Computed values

GaAl3N4 (space group P-43m) | GLLB-SC | calculated band gap Eg: 5.48 eV; vs experiment: Al0.75Ga0.25N (alloy, wurtzite, P63mc): band gap = 5.25 eV (film, 300 K, deep-UV photoluminescence)
In3AlN4 (space group R-3m, No. 166) | HSE03 | calculated band gap Eg: 1.75 eV